Formula & Space group & Case & expt. & Method & Remark & V/N [Å³ per atom] \\
\hline
ordered Cs0.5Li0.5H & R3m & - & - & optB88-vdW & - & 19.7 \\
Sc8Zr2ZnHg & I4/mmm & - & - & DFT (PBEsol) & - & 22.0 \\
CuHg2InSe4 & I-4 & (001) in-plane biaxial strain of +1% & - & DFT (PBEsol) & - & 26.5 \\
YSH & P-6m2 & -1.6% biaxial strain in the (11-20) plane & - & PET-OMat-S (machine-learned potential) & - & 14.8 \\
TaGe & Cmmm & - & - & DFT (r2SCAN) & - & 18.2 \\
Ca2ZrMnO6 & Fm-3m & - & - & MS-B86bl & not the ground state & 12.2 \\
Be3CdSeTe3 & R3m & - & - & TM & - & 23.4 \\
ordered AlP0.8Sb0.2 & Cm & - & - & r2SCAN+D3(BJ) & - & 21.8 \\
niobium diphosphide & C2/m & +3.6% uniaxial strain parallel to [010] & - & hybrid DFT (HSE06) & - & 16.1 \\
Y2CN2O2 & P-3m1 & - & - & MS-B86bl & - & 14.2 \\
Cd4ZnS5 & I-4m2 & - & - & r2SCAN+rVV10 & - & 23.8 \\
InAlSe3 & Cc & - & - & DFT (PBEsol) & - & 26.7 \\
ScPdCuZn & F-43m & - & - & hybrid DFT (HSE06) & - & 15.6 \\
Ti2NbMoN2 & P4mm & - & - & r2SCAN+D3(BJ) & - & 12.2 \\
Mg2SiS4 & Fd-3m & - & - & DFT (PBEsol) & - & 18.6 \\
Ta2WCu & Fm-3m & - & - & DFT (PBEsol) & - & 15.8 \\
LaScGa2 & P4/mmm & -1% uniaxial strain parallel to [001] & - & r2SCAN+SOC & - & 22.4 \\
TlHgFCl2 & P21/m & - & - & rev-vdW-DF2 & - & 25.7 \\
CsK2ScP2O8 & P-3m1 & +2.4% uniaxial strain along [11-20] & unstrained CsK2ScP2O8 (P-3m1): volume 14.72 Å³/atom (293 K, diffraction) & DFT (r2SCAN) & - & 14.9 \\
Ag3AuTeSe & R3 & (0001) in-plane biaxial strain of +1.6% & - & DFT (r2SCAN) & - & 24.7 \\
Mg2ZnO3 & I4/mmm & pressure: 4 GPa & - & rigid-ion Morse (force field) & - & 9.2 \\
LaAl4AgS8 & R3m & - & - & PET-OMat-S (machine-learned potential) & - & 20.7 \\
NbMnRuIr & F-43m & -0.5% biaxial strain in the (111) plane & - & hybrid DFT (HSE06) & - & 14.9 \\
Sc3Co6In2Ga & C2/m & - & - & DFT (r2SCAN) & - & 14.1 \\
AgLa2Y & P4mm & - & - & MACE-MPA-0 (machine-learned potential) & - & 30.7 \\
SnHgS2 & P3m1 & - & - & vdW-DF-cx & doubtful: it relaxed to a cell whose proportions differ from the given one's by over 8% & 23.7 \\
Ag2ZnSiO4 & Pc & (001) in-plane biaxial strain of -3% & unstrained Ag2ZnSiO4 (Pc): volume 12.98 Å³/atom (diffraction) & DFT (r2SCAN) & - & 12.7 \\
strontium titanium oxide & R-3 & - & SrTiO3 (Pm-3m): volume 11.85 Å³/atom (diffraction) & PET-OMAD-S+D3(BJ) (machine-learned potential) & - & 12.6 \\
In2BiSbSe4 & P2/m & (001) in-plane biaxial strain of -0.8% & - & PET-OMAD-S (machine-learned potential) & - & 26.7 \\
HgPbSn2Te4 & P2/m & - & - & DFT (r2SCAN) & - & 31.9 \\
Li2TlAsBr6 & R-3 & - & - & DFT (r2SCAN) & - & 31.1 \\
TaWSi2C4 & P3m1 & - & - & DFT (r2SCAN) & - & 11.9 \\